formula  symmetry  case  functional  remark  result  experiment
Hf$_2$KSe$_4$  Cmcm  -  r2SCAN+rVV10  -  shear modulus μ 20 GPa; Young's modulus (Y) 50 GPa  -
Sr2Mo3O8  R3m  -  HSE06  -  computed electronic band gap 2.28 eV  -
CoPa  Cmcm  (101) surface, spin-unpolarized  r2SCAN+rVV10  -  surface energy γ 1.69 J m⁻²  -
Ni$_2$CsGe$_2$  I4/mmm  -  r2SCAN  -  V/N 23.0 A^3/atom  -
Ho$_{14}$Si$_3$As$_{13}$  P$\bar{3}$m1  -  r2SCAN  -  V/N 23.4 A^3/atom  -
Sn$_7$HgSe$_{14}$  R$\bar{3}$  -  r2SCAN+rVV10  -  formation energy -0.41 eV/atom  -
Ti$_5$Gd$_7$O$_{20}$  P1  -  r2SCAN  -  formation energy -3.58 eV/atom  -
iseite (Mo$_3$Mn$_2$O$_8$)  -  -  HSE06  -  V/N 11.4 A^3/atom  volume = 11.50 Å³/atom (diffraction)
Hf$_2$GeSiO$_8$  P$\bar{1}$  -  HSE06  -  computed direct band gap 6.48 eV; computed energy gap including spin-orbit interaction 6.32 eV  -
(NH4)2Cd(NH3)2(C2O4)Cl2  P-1  -  r2SCAN+rVV10  -  volumetric mass density 2.20 g/cm^3; energy above the convex hull of competing phases 27 meV atom⁻¹; crystal binding energy relative to isolated atoms 3.84 eV/atom  -
pyrite-type copper disulphide  -  -  r2SCAN  -  volumetric mass density 4.38 g/cm^3; energy above the convex hull of competing phases 10 meV atom⁻¹; crystal binding energy relative to isolated atoms 3.45 eV/atom; total DOS at the Fermi energy 0.48 per eV per atom  density = 4.24 g/cm³ (pyrite type)
PtAlSi  P42/mmc  (101) surface  r2SCAN  -  surface energy γ 1.27 J m⁻²  -
BeCo$_3$U$_2$  P6$_3$/mmc  (10$\bar{1}$1) surface, spin-unpolarized  PBEsol  -  surface energy γ 2.74 J m⁻²  -
Ga$_3$RbF$_8$  P4/nmm  -  G0W0 from r2SCAN  -  offset of the lowest direct bandgap above the fundamental bandgap in one-shot GW before excitonic corrections 0.07 eV  -
alpha-divanadium pentoxide  -  (001) surface  HSE06, with the vacuum from r2SCAN+rVV10  -  ionisation energy calculated with HSE06 9.64 eV; E$_{vac}$ − E$_C$ (HSE06) 6.37 eV  V2O5 (Pmmn): electron affinity = 6.46 eV
Be$_2$HgTe$_3$  Cc  H interstitial  r2SCAN+rVV10, against HSE06's band edges  -  position of the defect's donor level below E$_{CBM}$ 1.35 eV; acceptor energy level E$_A$ measured from the top of the valence band 0.78 eV; trap depth of the deepest defect level, relative to the nearest band edge 0.78 eV; formation energy of interstitial H⁺ with the Fermi level at the valence band maximum 1.25 eV  -
ThCu$_2$RaS$_4$  P2$_1$  -  r2SCAN  -  formation energy -1.50 eV/atom  -
Sr$_2$P$_7$I  P2$_1$3  -  r2SCAN  -  computed electronic band gap 2.38 eV  -
V$_2$Al$_6$ScBe$_2$CsO$_{18}$  R$\bar{3}$m  compare: mixture  PBEsol  -  V$_{PBEsol}$ 11.48 A^3/atom; PBEsol formation energy -2.885 eV/atom  -
La2N3  Cmcm  -  r2SCAN  the magnetic order is undecided  magnetic moment per atom 0.09 μB/atom  -
Li$_2$La$_8$Si$_6$O$_{26}$  P$\bar{6}$  -  HSE06  -  computed electronic band gap 5.02 eV  -
Ca$_3$Sb$_2$Br$_6$  R$\bar{3}$m  -  vdW-DF3-opt2  -  magnetic moment per atom 0.00 μB/atom  -
InAuO$_2$  P6$_3$/mmc  -  r2SCAN  -  shear modulus μ 36 GPa; Young's modulus (Y) 99 GPa  -
BaLaPd2  Pbcm  -  r2SCAN  -  degree of elongation of the equilibrium particle shape 1.24; flatness of the minimum-surface-energy crystal shape 1.13; Wulff area fraction of the main facet family 29 %; mean surface energy of the equilibrium morphology 0.62 J m⁻²; E$_f$ of a 5 nm nanoparticle -0.575 eV/atom; sphericity of the equilibrium crystal shape 0.91  -